Calculated properties

Task: estimate the OFR2 result for D024 Ni₃Ti.
Answer: elastic constant C33 403 GPa, elastic constant C44 94.4 GPa and elastic constant C66 112 GPa

Task: estimate the r2SCAN result for spinel V₂MnO₄.
Answer: elastic constant C33 215 GPa, elastic constant C44 66.0 GPa and elastic constant C66 66.0 GPa

Task: estimate the r2SCAN+rVV10 result for filled skutterudite CeFe4P12 (Im-3).
Answer: elastic constant C33 383 GPa, elastic constant C44 141 GPa and elastic constant C66 141 GPa

Q: What does HSEsol give for diaspore (AlO₂H)?
A: The elastic constant C33 is 282 GPa, the elastic constant C44 is 102 GPa and the elastic constant C66 is 137 GPa.

Task: estimate the revPBE+D3 result for A15 V₃Ge.
Answer: elastic constant C33 282 GPa, elastic constant C44 63.3 GPa and elastic constant C66 63.3 GPa
When it is measured, the C44 is 72.3 GPa (4.2 K).

Task: estimate the HSEsol result for titanite-type CaSi₂O₅ (C2/c).
Answer: elastic constant C33 389 GPa, elastic constant C44 33.1 GPa and elastic constant C66 100 GPa

Task: estimate the PBEsol result for cubic Lu₂O₃ (Ia3̄).
Answer: elastic constant C33 242 GPa, elastic constant C44 80.3 GPa and elastic constant C66 80.3 GPa

Task: estimate the PBE+D3 result for alpha-quartz-type GaAsO₄ (P3₁21).
Answer: elastic constant C33 95.4 GPa, elastic constant C44 26.9 GPa and elastic constant C66 15.8 GPa
Measurements on GaAsO4 (P3121) find a C33 of 103.5 GPa (single crystal, Brillouin spectroscopy), a C44 of 30.7 GPa (single crystal, Brillouin spectroscopy) and a C66 of 19.2 GPa (experiment quoted from Cambon et al.).

Q: What does r2SCAN+rVV10 give for A15 Mo3Si (Pm-3n)?
A: The elastic constant C33 is 509 GPa, the elastic constant C44 is 123 GPa and the elastic constant C66 is 123 GPa.
In the lab, it shows a C44 of 130 GPa (single crystal, nanoindentation).

Q: What does revPBE give for halite (NaCl)?
A: The elastic constant C33 is 37.0 GPa, the elastic constant C44 is 11.9 GPa and the elastic constant C66 is 11.9 GPa.
In experiments on it, the C44 is 12.8 GPa (B1 rocksalt, 300 K, earlier experiment) and the C66 is 12.8 GPa (single crystal).

Q: What does MS2 give for PdH (Fm-3m)?
A: The elastic constant C33 is 234 GPa, the elastic constant C44 is 64.8 GPa and the elastic constant C66 is 64.8 GPa.

Q: What does LAK give for 2H-MoSe2 (P63/mmc)?
A: The elastic constant C33 is 31.0 GPa, the elastic constant C44 is 7.3 GPa and the elastic constant C66 is 60.0 GPa.
When it is measured, the C33 is 54.9 GPa (femtosecond pump-probe), the C44 is 18.8 GPa (single crystal, micro-Brillouin light scattering) and the C66 is 71 GPa (single crystal, micro-Brillouin light scattering).